First-principles data

With DFT-LDA, we obtain for trigonal HfSiC₂ (space group P3m1, No. 156) (remark: without LO-TO splitting) an ω_max(Γ) of 792 cm-1.

With r2SCAN meta-GGA, we obtain for fcc Au a volume of 17.8 Å³ per atom. In the lab, Au (Fm-3m) shows a volume of 16.88 Å³/atom (293 K, diffraction).

With GGA-PBE, we obtain for the (0 0 1) monoclinic KSbSe₂ surface (space group P2/c, No. 13) (6.3 Å thin film) an average nearest-neighbour interatomic distance of 2.756 Å, an extent of the slab's atomic coordinates along the surface normal of 3.442 Å and a closest atom–atom distance of 2.502 Å.

Calculations on the (1 0 0) tetragonal Al₂Cd surface (space group I4/mmm, No. 139) (10.6 Å thin film) with GGA-PBE yield an electronic DOS in a window of about ±0.2 eV centered on the Fermi energy of 0.389 states/eV per atom.

With GGA-PBEsol, we obtain for the (110) surface of NaPtInPb (space group F-43m) (7.3 Å film) a surface energy per unit area of 0.34 J/m2.

Calculations on the (10-10) WZ InAs surface (7.5 Å thin film) with GGA-PBEsol yield an electron affinity of 4.13 eV. As measured, InAs (phase not stated) has an electron affinity of 4.9 eV (vacuum-cleaved surface).

Calculations on trigonal Ag₂In₃ (space group P-3m1, No. 164) with GGA-PBEsol yield a volume of 22.3 Å³ per atom.

Calculations on C_Ge⁰ (next to 1 C) in hexagonal Ge₅C (space group P-62m, No. 189) (36-site supercell, μ_C at the C-rich limit) with MACE-MPA-0 (machine-learned potential) yield a ΔE_f of 2.61 eV.

With GGA-PBE, we obtain for the (1 1 0) monoclinic Ni₃In₂Bi₂ surface (space group C2/m, No. 12) (11.9 Å thin film) a surface energy per unit area of 0.82 J/m2.

Calculations on the (11-20) surface of IrTe2 (space group P-3m1) (9.8 Å film) with GGA-PBE yield an electronic DOS in a window of about ±0.2 eV centered on the Fermi energy of 0.519 states/eV per atom.

Calculations on trigonal HgZn₂Te₃ (space group P3m1, No. 156) with PET-OMat-S+D3(BJ) (machine-learned potential) (remark: without LO-TO splitting) yield an ω_max(Γ) of 186 cm-1.

With DFT-LDA, we obtain for the (0 1 0) monoclinic HfZrO₄ surface (space group P2₁/m, No. 11) (5.4 Å thin film) (remark: doubtful: it includes the strain energy of another functional's geometry) a surface energy per unit area of 2.15 J/m2.

With HSE06@PBE, we obtain for a 2D form of ZrNCl a calculated largest eigenvalue gap in the neighborhood of the Fermi level of 3.146 eV and a calculated energy of the lowest unoccupied state relative to the highest occupied state of 3.146 eV.

With PBE+D3(BJ), we obtain for Al_Pb (3-fold site) in trigonal PbZnSSe (space group P3m1, No. 156) (25% Al doping) a length of lattice vector a of 3.913 Å, a lattice parameter c of 14.72 Å, an average of the 3 shortest interatomic distances from the doping site of 2.388 Å and a relative change in volume per atom of -2.855 %.

Calculations on the (001) surface of MgHg2 (space group C2/m) (20.3 Å film) with MACE-MPA-0 (machine-learned potential) (remark: doubtful: the cells may differ in a second way, such as a distortion that only some of them made, so their differences needn't come from the stated change) yield a surface energy per unit area of 0.43 J/m2.

Calculations on a neutral Cu vacancy (site 2 of 3) in CdCu3S4 (space group P3m1) (32-atom cell, from the pure elements) with DFT-LDA yield a ΔE_f of 2.10 eV.

With RPBE, we obtain for the (100) surface of Cd2SeS (space group Pmn21) (6.4 Å film) (remark: doubtful: it includes the strain energy of another functional's geometry) a surface energy per unit area of 0.24 J/m2.

With MACE-MPA-0+D3(BJ) (machine-learned potential), we obtain for the (11-20) trigonal LaYO₃ surface (space group P3m1, No. 156) (3.8 Å thin film) a surface energy per unit area of 1.22 J/m2.

Calculations on a neutral In-on-Al antisite in In2AlPSb2 (space group P3m1) (24-atom cell) with GGA-PBEsol yield an electronic DOS in a window of about ±0.4 eV centered on the Fermi energy of 0.085 states/eV per atom.

Calculations on a 2D form of ScBi₂SbTe₆ with GGA-PBEsol (remark: doubtful) yield a valence band maximum below the vacuum level of 5.01 eV.

Calculations on the (11-20) rhombohedral Hg₂Zn₃S₄Se surface (space group R3m, No. 160) (4.0 Å thin film) with GGA-PBE yield an electron affinity of 3.38 eV.

Calculations on V_Se⁰ (site 1 of 3) in trigonal Hf₂TiSe₆ (space group P-3m1, No. 164) (relative to the pure elements, supercell of 36 atoms) with PET-OMat-S (machine-learned potential) (remark: doubtful: it includes the strain energy of another functional's geometry) yield a ΔE_f of 3.04 eV.

With GGA-PBEsol, we obtain for the (1 0 0) tetragonal Mn₂As surface (space group P4/nmm, No. 129) (8.9 Å thin film) a magnetic moment per atom of 1.70 μB/atom.

With DFT-LDA, we obtain for the (11-20) trigonal CdHgSTe surface (space group P3m1, No. 156) (6.5 Å thin film) a valence band maximum below the vacuum level of 5.74 eV.

With PBE+D3(BJ), we obtain for the (1 0 0) orthorhombic Sn₃Si₂CGe₄ surface (space group Imm2, No. 44) (8.0 Å thin film) (remark: doubtful: it includes the strain energy of another functional's geometry) a surface energy per unit area of 0.97 J/m2.

With MACE-MPA-0 (machine-learned potential), we obtain for orthorhombic ZrGeO₄ (space group Cmmm, No. 65) a heat of formation of -2.56 eV/atom.

Calculations on Hᵢ⁰ in cubic Al (space group Fm-3m, No. 225) (relative to the pure elements, supercell of 27 atoms) with SevenNet-0 (machine-learned potential) yield a ΔE_f of 0.77 eV.

With r²SCAN+D3(BJ)-ATM, we obtain for AlGa3N2P2 (space group P3m1) a volume of 15.4 Å³ per atom.

Calculations on monoclinic In₂Sc₃AlN₆ (space group Cm, No. 8) with PET-OMat-S (machine-learned potential) yield a volume of 11.6 Å³ per atom.

With GGA-PBEsol, we obtain for rhombohedral Hg₅SSe₄ (space group R3m, No. 160) an elastic modulus C44 of 12.48 GPa, a Voigt-Reuss-Hill Poisson ratio ν_VRH of 0.374, an aggregate compressional wave velocity V_P of 3.016 km/s, an isotropic aggregate V_S of 1.351 km/s and an elastic Debye temperature θ_D of 148.9 K.

Calculations on PbCdS2O6 (space group Pm) with GGA-PBEsol yield a volume of 13.5 Å³ per atom.

With SCAN, we obtain for monoclinic Ga₄Al₂P₃Sb₂As (space group Cm, No. 8) a hole conductivity effective mass (directional harmonic mean) of 0.172 m_0.